Computed values

At the r2SCAN level, CuAgIn12Bi2 (space group I4/mmm) shows a mean density of states in a window of roughly ±0.4 eV centred on E_F of 0.412 states/eV per atom.
At the PBEsol level, monoclinic Pt₂Mg₃ (space group C2/m, monoclinic) shows a mean density of states in a window of roughly ±0.4 eV centred on E_F of 0.372 states/eV per atom.
According to r2SCAN+rVV10, iron substituting for iridium (site 2 of 2) in tetragonal RuIr₃ (space group I4/mmm, tetragonal) (1 out of 24) has a mean density of states in a window of roughly ±0.4 eV centred on E_F of 0.834 states/eV per atom, a spin polarisation near the Fermi level of -0.96 % and a largest atomic spin magnetic moment of 3.135 μ_B.
At the HSE06 level, a neutral vacancy on the aluminum sublattice (12-fold site) in orthorhombic RhCu₂Al₄ (space group Cmmm, orthorhombic) (simulation box of 42 atoms) shows a mean density of states in a window of roughly ±0.4 eV centred on E_F of 0.214 states/eV per atom.
According to PBEsol, filled skutterudite ThPt₄Ge₁₂ has a mean density of states in a window of roughly ±0.4 eV centred on E_F of 0.446 states/eV per atom.
At the r2SCAN level, Cu substituting for Pd in V5Pd (space group C2/m) (1 in 4) shows a mean density of states in a window of roughly ±0.4 eV centred on E_F of 1.020 states/eV per atom.
At the PBEsol level, cubic Pd₁₅WAl₃₂ (space group Im-3m, cubic) (remark: doubtful) shows a mean density of states in a window of roughly ±0.4 eV centred on E_F of 0.377 states/eV per atom.
At the PBEsol level, tin substituting for vanadium (site 2 of 3) in monoclinic V₅Mn₆Ga (space group C2/m, monoclinic) (1 out of 10) (remark: doubtful: it relaxed to a cell whose proportions differ from the given one's by over 8%) shows a mean density of states in a window of roughly ±0.4 eV centred on E_F of 0.672 states/eV per atom, a spin polarisation near the Fermi level of -43.27 %, a total spin magnetic moment of the cell of 4.816 μ_B and a largest atomic spin magnetic moment of 0.834 μ_B.
According to r2SCAN, tetragonal Zr₂Ga (space group I4/mcm, tetragonal) has a mean density of states in a window of roughly ±0.4 eV centred on E_F of 0.977 states/eV per atom, a G_VRH of 63.23 GPa, a VRH Young's modulus of 159.6 GPa, an elastic stiffness constant C11 of 170.0 GPa, an elastic stiffness constant C12 of 78.07 GPa and an elastic stiffness constant C13 of 79.39 GPa.
According to rev-vdW-DF2, antimony substituting for silicon in monoclinic Zr₃GeSi (space group C2/m, monoclinic) (1 out of 6) has a mean density of states in a window of roughly ±0.4 eV centred on E_F of 0.708 states/eV per atom.
According to OFR2, cubic SrAu₄Sb (space group F-43m, cubic) has a mean density of states in a window of roughly ±0.4 eV centred on E_F of 0.351 states/eV per atom.
At the LDA level, a neutral Pd vacancy (next to 6 Ga and 3 U) in UPdGa (space group P31m) (27-atom cell) shows a mean density of states in a window of roughly ±0.4 eV centred on E_F of 2.060 states/eV per atom, a spin polarisation near the Fermi level of 60.63 %, a total spin magnetic moment of the cell of 18.46 μ_B and a largest atomic spin magnetic moment of 1.881 μ_B.
According to r2SCAN, hexagonal CrFeAs (space group P-62m, hexagonal) (remark: not the ground state) has a mean density of states in a window of roughly ±0.4 eV centred on E_F of 1.006 states/eV per atom, a spin polarisation near the Fermi level of 3.29 % and a largest atomic spin magnetic moment of 2.796 μ_B. Experiment gives it an ordered moment of 0.89 μB (single crystal, for Cr, 2.5 K, single-crystal neutron diffraction).
According to mBEEF, Pt2Ni2GeSi (space group P4mm) has a mean density of states in a window of roughly ±0.4 eV centred on E_F of 0.197 states/eV per atom.
According to HSE06, hydrogen substituting for nitrogen (next to 5 Sc and 1 Ti) in orthorhombic Sc₃TiN₄ (space group Cmmm, orthorhombic) (1 out of 16) has a mean density of states in a window of roughly ±0.4 eV centred on E_F of 0.185 states/eV per atom.
According to HSE12s, tetragonal CeCoGe₃ (space group I4mm, tetragonal) (remark: doubtful: the cells may be in different spin or electronic states, so their differences needn't come from the stated change) has a mean density of states in a window of roughly ±0.4 eV centred on E_F of 0.532 states/eV per atom.
At the HSE06 level, magnesium substituting for aluminum in B8 AlP (1 out of 18) shows a mean density of states in a window of roughly ±0.4 eV centred on E_F of 0.181 states/eV per atom.
According to r2SCAN+D3(BJ), bromine substituting for phosphorus in MnP-type WP (space group Pnma, orthorhombic) (1 out of 16) has a mean density of states in a window of roughly ±0.4 eV centred on E_F of 0.482 states/eV per atom.
According to PBEsol, hexagonal Zr₅ZnSn₃ (space group P6₃/mcm, hexagonal) has a mean density of states in a window of roughly ±0.4 eV centred on E_F of 0.714 states/eV per atom.
At the r2SCAN level, indium substituting for zinc in cubic ordered Hf₀.₅Ti₀.₅Zn (space group Fm-3m, cubic) (1 out of 16) shows a mean density of states in a window of roughly ±0.4 eV centred on E_F of 0.554 states/eV per atom.
At the TASK level, a neutral Mo vacancy in TaVMoC2 (space group R3m) (35-atom cell) shows a mean density of states in a window of roughly ±0.4 eV centred on E_F of 0.479 states/eV per atom.
According to r2SCAN, monoclinic Pb₃GeSi₄C₄Sn₄ (space group C2, monoclinic) has a mean density of states in a window of roughly ±0.4 eV centred on E_F of 0.144 states/eV per atom and a mixing energy relative to GeSiCSn and PbSiCSn in the I212121 structure of 28.33 meV atom⁻¹.
At the rMS-RPBEl level, cadmium substituting for magnesium in tetragonal Mg₂YPd₅ (space group I4/mmm, tetragonal) (1 out of 8) shows a mean density of states in a window of roughly ±0.4 eV centred on E_F of 0.337 states/eV per atom.
At the PBEsol level, Al substituting for Ge in BaPt4Ge12 (space group Im-3) (8.33% Al) (remark: doubtful: this method may have relaxed the cell to another structure than the given one) shows a mean density of states in a window of roughly ±0.4 eV centred on E_F of 0.458 states/eV per atom.
According to HSE06, a neutral vacancy on the platinum sublattice (next to 12 Pt) in rhombohedral Pt₄Ag (space group R-3m, rhombohedral) (simulation box of 35 atoms) has a mean density of states in a window of roughly ±0.4 eV centred on E_F of 0.789 states/eV per atom.
According to r2SCAN, a neutral calcium-on-lead antisite in cubic CaPb₃ (space group Pm-3m, cubic) (simulation box of 32 atoms) (remark: doubtful) has a mean density of states in a window of roughly ±0.4 eV centred on E_F of 0.506 states/eV per atom.
According to SCAN, a neutral Al vacancy (next to 6 Al, 2 Rh and 4 W) in W2RhAl5 (space group P4/mmm) (32-atom cell) has a mean density of states in a window of roughly ±0.4 eV centred on E_F of 0.593 states/eV per atom.
According to HSE06, a neutral vacancy on the hafnium sublattice (site 3 of 3) in triclinic Hf₃Ta₃NbC₇ (space group P1, triclinic) (simulation box of 28 atoms) has a mean density of states in a window of roughly ±0.4 eV centred on E_F of 0.175 states/eV per atom.
At the r2SCAN+D3(BJ) level, triclinic Nb₆WC₂N₅ (space group P1, triclinic) shows a mean density of states in a window of roughly ±0.4 eV centred on E_F of 0.298 states/eV per atom.
According to r2SCAN, indium substituting for tin in tetragonal U₂Fe₂Sn (space group P4/mbm, tetragonal) (with 25% indium) (remark: doubtful: the average over energy may be far from the value at the Fermi level itself, and can even change the other way) has a mean density of states in a window of roughly ±0.4 eV centred on E_F of 1.166 states/eV per atom.
At the PBEsol level, V substituting for Ti in Ti2Al5 (space group I4/mmm) (1 in 10) shows a mean density of states in a window of roughly ±0.4 eV centred on E_F of 0.693 states/eV per atom.
According to r2SCAN, SrCa3Zn2 (space group P4mm) has a mean density of states in a window of roughly ±0.4 eV centred on E_F of 0.773 states/eV per atom.